Formula & Symmetry & System & Functional & Remark & Result & measured \\
\hline
β-K2SO4-type Ba$_{2}$SiO$_{4}$ & - & magnesium-for-barium substitution (20-fold site), sublattice concentration 1/8 & DFT-PBEsol & - & theoretical widest gap near the Fermi level 3.957 eV; theoretical gap between filled and empty levels 3.957 eV & - \\
Ca$_{2}$SiS$_{4}$ & Fddd, no. 70 & sodium-for-calcium substitution, sublattice concentration 1/8 & HISS & - & theoretical widest gap near the Fermi level 2.923 eV; theoretical gap between filled and empty levels 1.353 eV; largest spin moment on one atom 0.301 μB & - \\
La$_{3}$CrAlS$_{7}$ & P6$_{3}$, no. 173 & neutral sulfur vacancy (site 3 of 3), cell size N$_{atoms}$ = 24 & DFT-HSE06 & - & theoretical widest gap near the Fermi level 1.563 eV; theoretical gap between filled and empty levels 1.563 eV; net spin moment of the cell 8 μB; largest spin moment on one atom 3.633 μB & - \\
ZrV$_{2}$O$_{7}$ & Pa$\bar{3}$, no. 205 & iridium-for-vanadium substitution, sublattice concentration 1/8 & DFT-PBEsol & - & theoretical widest gap near the Fermi level 0.977 eV; theoretical gap between filled and empty levels 0.532 eV & undoped ZrV2O7 (Pa-3): optical gap = 2.05 eV (ceramic, 298 K, UV-vis absorption) \\
rock-salt PbSe & Fm-3m & - & DFT-HSE06 & - & theoretical widest gap near the Fermi level 0.700 eV; theoretical gap between filled and empty levels 0.700 eV & band gap = 0.28 eV (300 K) \\
K$_{3}$TaSeTe$_{3}$ & R3m, no. 160 & neutral tantalum-on-tellurium antisite defect, cell size N$_{atoms}$ = 32 & DFT-HSE06 & - & theoretical widest gap near the Fermi level 1.050 eV; theoretical gap between filled and empty levels 1.050 eV; net spin moment of the cell 3 μB; largest spin moment on one atom 1.246 μB & - \\
In$_{6}$N$_{2}$P$_{3}$As & Cm, no. 8 & - & M06 & doubtful & theoretical widest gap near the Fermi level 0.384 eV; theoretical gap between filled and empty levels 0.384 eV & - \\
Rb$_{3}$OI & Pm$\bar{3}$m, no. 221 & bromine-for-iodine substitution, sublattice concentration 1/7 & DFT-HSE06 & - & theoretical widest gap near the Fermi level 1.688 eV; theoretical gap between filled and empty levels 1.688 eV & - \\
Cd$_{4}$Zn$_{4}$S$_{7}$Te & Pm, no. 6 & neutral tellurium-on-cadmium antisite defect (site 4 of 4), cell size N$_{atoms}$ = 32 & DFT-HSE06 & - & theoretical widest gap near the Fermi level 1.482 eV; theoretical gap between filled and empty levels 1.482 eV & - \\
BiGaO$_{3}$ & Pnma, no. 62 & neutral gallium-on-bismuth antisite defect, cell size N$_{atoms}$ = 40 & DD-PBE0+SOC & - & theoretical widest gap near the Fermi level 3.325 eV; theoretical gap between filled and empty levels 3.325 eV & - \\
SrN$_{6}$ & Fddd, no. 70 & sulfur-for-nitrogen substitution (3-fold site), sublattice concentration 1/36 & r2SCAN+D4 & - & theoretical widest gap near the Fermi level 1.523 eV; theoretical gap between filled and empty levels 1.523 eV & - \\
MgZnS$_{2}$ & P3m1, no. 156 & gold-for-magnesium substitution, sublattice concentration 1/9 & DFT (LDA) & - & theoretical widest gap near the Fermi level 1.708 eV; theoretical gap between filled and empty levels 0.000 eV & - \\
Ga5P4Sb & Cm & neutral Ga interstitial, 30-atom cell & LAK & - & theoretical widest gap near the Fermi level 1.281 eV; theoretical gap between filled and empty levels 0.000 eV & - \\
Tl$_{2}$GeS$_{3}$ & P$\bar{1}$, no. 2 & - & DD-r2SCANH & - & theoretical widest gap near the Fermi level 2.463 eV; theoretical gap between filled and empty levels 2.463 eV & band gap = 2.3 eV \\
3R-AgInO$_{2}$ & - & scandium-for-indium substitution, sublattice concentration 1/7 & B1WC & - & theoretical widest gap near the Fermi level 1.855 eV; theoretical gap between filled and empty levels 1.855 eV & undoped AgInO2 (α, delafossite, R-3m): band gap = 1.92 eV \\
LiHSe & Cc & neutral Li vacancy, 72-atom cell & DFT-PBEsol & doubtful: the moment doesn't fit the electron count, so bands are partly filled on this k-mesh & theoretical widest gap near the Fermi level 2.604 eV; theoretical gap between filled and empty levels 0.000 eV & - \\
chalcopyrite CdGeAs$_{2}$ & - & strontium-for-cadmium substitution, sublattice concentration 1/8 & DFT-HSE06 & - & theoretical widest gap near the Fermi level 0.437 eV; theoretical gap between filled and empty levels 0.437 eV & undoped CdGeAs2 (I-42d): band gap = 0.53 eV \\
Ga$_{2}$GeO$_{5}$ & Pnnm, no. 58 & boron-for-gallium substitution (5-fold site), sublattice concentration 1/8 & PBE0 & - & theoretical widest gap near the Fermi level 5.129 eV; theoretical gap between filled and empty levels 5.129 eV & - \\
HfTiGe$_{2}$O$_{8}$ & Cm, no. 8 & neutral germanium vacancy (site 1 of 2), cell size N$_{atoms}$ = 36 & DFT-HSE06 & - & theoretical widest gap near the Fermi level 2.274 eV; theoretical gap between filled and empty levels 2.274 eV; net spin moment of the cell 4 μB; largest spin moment on one atom 1.497 μB & - \\
MnCN$_{2}$ & R$\bar{3}$m, no. 166 & arsenic-for-nitrogen substitution, sublattice concentration 1/16 & DD-PBE0 & - & theoretical widest gap near the Fermi level 2.110 eV; theoretical gap between filled and empty levels 2.110 eV; net spin moment of the cell 0.000 μB; largest spin moment on one atom 4.396 μB & undoped MnCN2 (R-3m): band gap = 3.4 eV (powder, 295 K, N K-edge X-ray emission and absorption) \\
CaCu$_{2}$SiS$_{4}$ & I$\bar{4}$2m, no. 121 & neutral interstitial argon, cell size N$_{atoms}$ = 32 & DFT-HSE06 & - & theoretical widest gap near the Fermi level 2.721 eV; theoretical gap between filled and empty levels 2.721 eV & - \\
TiVO$_{4}$ & Pmc2$_{1}$, no. 26 & - & ωB97X & doubtful & theoretical widest gap near the Fermi level 7.585 eV & - \\
thortveitite-type Sc$_{2}$Ge$_{2}$O$_{7}$ & - & copper-for-germanium substitution, doped with 25% copper & DD-r2SCANH & - & theoretical widest gap near the Fermi level 3.834 eV; theoretical gap between filled and empty levels 3.046 eV; net spin moment of the cell 3 μB; largest spin moment on one atom 1.173 μB & - \\
Ga3Al3AsSb5 & P3m1 & - & DFT-HSE06 & - & theoretical widest gap near the Fermi level 0.889 eV; theoretical gap between filled and empty levels 0.889 eV & - \\
SrPtWO$_{6}$ & P312, no. 149 & neutral interstitial helium, cell size N$_{atoms}$ = 27 & HISS & - & theoretical widest gap near the Fermi level 4.302 eV; theoretical gap between filled and empty levels 4.302 eV & - \\
RbKAlF$_{5}$ & Pmmm, no. 47 & - & vdW-DF3-opt1 & - & theoretical widest gap near the Fermi level 6.067 eV; theoretical gap between filled and empty levels 6.067 eV & - \\
monoclinic Cu2SiS3 & Cc & - & DFT-HSE06 & - & theoretical widest gap near the Fermi level 2.460 eV; theoretical gap between filled and empty levels 2.460 eV & band gap = 2.56 eV (powder) \\
Ag$_{3}$AsS$_{4}$ & Pmn2$_{1}$, no. 31 & sodium-for-silver substitution (site 2 of 2), sublattice concentration 1/12 & r2SCAN+rVV10 & - & theoretical widest gap near the Fermi level 1.028 eV; theoretical gap between filled and empty levels 1.028 eV & - \\
Ta$_{4}$Pt$_{5}$Ge$_{5}$ & P1, no. 1 & - & optB86b-vdW & - & theoretical widest gap near the Fermi level 1.042 eV; theoretical gap between filled and empty levels 1.042 eV & - \\
cubic BaSnO$_{3}$ & - & yttrium-for-tin substitution, sublattice concentration 1/8 & DFT-HSE06 & doubtful: the moment doesn't fit the electron count, so bands are partly filled on this k-mesh & theoretical widest gap near the Fermi level 3.261 eV; theoretical gap between filled and empty levels 0.000 eV; net spin moment of the cell 0.501 μB; largest spin moment on one atom 0.056 μB & undoped BaSnO3 (cubic perovskite, Pm-3m): band gap = 2.95 eV (single crystal, optical transmission) \\
Ba2SrCaS4 & P2/m & Se substituting for S (next to 3 Ba, 2 Ca and 1 Sr), 12.5% Se & HSEsol & - & theoretical widest gap near the Fermi level 2.886 eV; theoretical gap between filled and empty levels 2.886 eV & - \\
LiTl$_{2}$SbCl$_{6}$ & C2/m, no. 12 & - & DFT-HSE06 & - & theoretical widest gap near the Fermi level 3.795 eV; theoretical gap between filled and empty levels 3.795 eV & - \\